Calculated properties

YAuSi (P6_3mc) | HSE06 | average volume per atom 20 Å^3/atom [measured: volume 20.03 Å³/atom (diffraction)]
Au3Ag2In (P-6m2) | PBEsol | ρλ figure of merit for c-axis transport 12.85 10⁻¹⁶ Ω m²